Computed values

crystal & space group & system & observed & theory & remark & highest optical phonon frequency at Γ [cm-1] \\
\hline
W3Al4 & I4/mmm & - & - & SevenNet-0 (machine-learned potential) & without LO-TO splitting & 281 \\
MnAlF5 & Immm & +2.4% biaxial strain in the (100) plane & - & DFT (r2SCAN) & without LO-TO splitting & 724 \\
AuPdAgIn & Pmmm & - & - & MACE-MPA-0 (machine-learned potential) & without LO-TO splitting & 147 \\
BiSrKBr6 & No. 149 & - & - & PET-OMAD-S (machine-learned potential) & without LO-TO splitting & 156 \\
RhCaSi & No. 129 & - & - & MACE-MPA-0 (machine-learned potential) & without LO-TO splitting & 300 \\
HgSc2SeTe3 & P1 & on the lattice of HgAl2SeTe3 & - & DFT (PBEsol) & without LO-TO splitting & 288 \\
ordered Rb1.25Na0.75S & No. 6 & - & - & DFT (PBEsol) & without LO-TO splitting & 221 \\
BaAu3Si & R3m & - & - & DFT (PBEsol) & without LO-TO splitting & 311 \\
tetradymite-type Bi2Se2Te & - & - & highest zone-centre phonon 159 cm⁻¹ (rhombohedral tetradymite-type, 300 K, polarised micro-Raman) & rVV10 & without LO-TO splitting & 158 \\
BiCo4In4Sb3 & No. 215 & uniaxially strained by +2% along [110] & - & DFT (r2SCAN) & without LO-TO splitting & 195 \\
AlInZn3S6 & No. 160 & - & - & r2SCAN+D3(BJ) & without LO-TO splitting & 429 \\
CaZn2O3 & P63mc & - & - & rigid-ion Morse (force field) & without LO-TO splitting & 706 \\
Cs2RbTlCl4 & I4/mmm & +2% uniaxial strain along [001], other dimensions held & - & PET-OMAD-S (machine-learned potential) & without LO-TO splitting & 129 \\
TaHf3CN3 & No. 71 & - & - & DFT (PBEsol) & without LO-TO splitting & 627 \\
Ca4N2ClI & No. 187 & uniaxially strained by -2% along [11-20] & - & DFT (PBEsol) & without LO-TO splitting & 494 \\
AlGaPSb & No. 115 & - & - & DFT (r2SCAN) & without LO-TO splitting & 404 \\
BiCuSr & No. 187 & - & - & DFT (PBEsol) & without LO-TO splitting & 175 \\
PbPtLi2Sr & No. 107 & - & - & hybrid DFT (HSE06) & without LO-TO splitting & 352 \\
PdTa & No. 129 & uniaxially strained by -1.6% along [100] & - & HISS & without LO-TO splitting & 214 \\
ZnAuPtSr & No. 160 & constrained to the SrPtCuZn lattice & - & DFT (r2SCAN) & without LO-TO splitting & 217 \\
GaAg2Sr & No. 166 & uniaxially strained by -1.6% along [1-100] & - & hybrid DFT (HSE06) & without LO-TO splitting & 177 \\
Al2Ga2InN5 & No. 160 & - & - & PET-OMat-S (machine-learned potential) & without LO-TO splitting & 786 \\
Al2CuTi & No. 225 & - & - & N12 & without LO-TO splitting & 268 \\
Mo2TiTaP4 & No. 25 & - & - & PET-OMAD-S (machine-learned potential) & without LO-TO splitting & 409 \\